Simulation summary

Cd1 Pt6 Sc5 (space group Immm, no. 71) | r²SCAN | bulk modulus B: 145 GPa
Co2 Y2 Zr1 (space group Immm, no. 71) | r²SCAN | bulk modulus B: 75 GPa
Ba24 Ni1 O40 Sn7 (space group I-4, no. 82) | r²SCAN | bulk modulus B: 46 GPa
Ca1 Ge2 Mn2 (space group I4/mmm, no. 139) | r²SCAN | bulk modulus B: 67 GPa
Co1 O3 Te1 (space group Pnma, no. 62) | r²SCAN+U | bulk modulus B: 100 GPa
Li2PdBr4 (space group Cmce) | r²SCAN+rVV10 | bulk modulus B: 24 GPa
Ag3 Li1 (space group Pm-3m, no. 221) | r²SCAN | bulk modulus B: 76 GPa
C3 Hf4 Sn1 (space group P6₃/mmc, no. 194) | GGA-PBEsol | bulk modulus B: 185 GPa
S1 Te1 Zn2 (space group Cm, no. 8) | r²SCAN | bulk modulus B: 61 GPa
BiSbSi2Te6 (space group R3) | r²SCAN+rVV10 | bulk modulus B: 24 GPa
SrAcZn2 (space group Fm-3m) | r²SCAN | bulk modulus B: 37 GPa
La4 Te3 Zn1 (space group Pm-3m, no. 221) | r²SCAN+rVV10 | bulk modulus B: 57 GPa
Cd1 Fe1 Rh2 (space group P4/mmm, no. 123) | r²SCAN | bulk modulus B: 178 GPa
kagome-staircase Mn₃V₂O₈ | r²SCAN | bulk modulus B: 113 GPa; vs measured: bulk modulus = 106 GPa (high-pressure X-ray diffraction to 12 GPa)
In1 Ni2 O6 Pb1 (space group R3, no. 146) | r²SCAN | bulk modulus B: 167 GPa
Au2 Pd8 Tl1 (space group C2/m, no. 12) | r²SCAN | bulk modulus B: 166 GPa
Ba1 Bi2 Ga1 (space group I4/mmm, no. 139) | r²SCAN+rVV10 | bulk modulus B: 32 GPa
Rb3AlO3 (space group C2/m) | r²SCAN | bulk modulus B: 42 GPa
2H-AuAlO2 (space group P63/mmc) | r²SCAN+rVV10 | bulk modulus B: 201 GPa
scheelite-type AgTcO4 (space group I41/a) | r²SCAN | bulk modulus B: 50 GPa
Ge3P4 (space group P-43m) | r²SCAN+rVV10 | bulk modulus B: 66 GPa
Hf1 Ni4 P2 (space group P4₂/mnm, no. 136) | r²SCAN | bulk modulus B: 216 GPa
β-Nb₂N (space group P-31m, no. 162) | r²SCAN | bulk modulus B: 271 GPa
Al1 Ca10 Nb1 O50 Si10 Ti8 (space group P-1, no. 2) | r²SCAN | bulk modulus B: 134 GPa